DFT-PBE predicts that monoclinic Ga3PAs2 (Cm) (+2% uniaxial strain parallel to [010]) has a volume of 23.0 A^3/atom.
CHGNet 0.3.0 (machine-learned potential) predicts that LaRu2P2 (I4/mmm) (-1.2% biaxial strain in the (110) plane) has a volume of 17.7 A^3/atom.
DFT (r2SCAN) gives orthorhombic barium titanium lead oxide (Ba2TiPbO6) (Amm2) (under biaxial strain of +0.75% in the (001) plane) a volume of 14.8 A^3/atom.
DFT (r2SCAN) gives pentlandite Co9S8 (-1% uniaxial strain parallel to [001]) a volume of 13.4 A^3/atom. As measured, unstrained Co9S8 (Fm-3m) has a volume of 14.39 Å³/atom (diffraction).
DFT (r2SCAN) gives CdZn2Sb2 (P-3m1) a volume of 24.1 A^3/atom.
vdW-DF-C09 gives NbVNi6 (C2/m) (+1% uniaxial strain along [001]) a volume of 11.4 A^3/atom.
PET-OMAD-S (machine-learned potential) gives monoclinic intermetallic ScTaMo2 (P2/m) (under biaxial strain of +1% in the (001) plane) a volume of 16.9 A^3/atom.
DFT-PBEsol gives trigonal intermetallic Ni2AuIn2 (P3m1) a volume of 16.5 A^3/atom.
DFT (LDA) gives trigonal AgSbCl4 (P3m1) a volume of 24.0 A^3/atom.
GFN1-xTB (tight binding) gives MoRh9 (P-6m2) a volume of 14.9 A^3/atom.
GFN1-xTB (tight binding) predicts that monoclinic ordered Ga0.25Al0.75As (Pm) has a volume of 22.2 A^3/atom.
DFT-PBE predicts that triclinic In7As3PSb3 (P1) has a volume of 31.9 A^3/atom.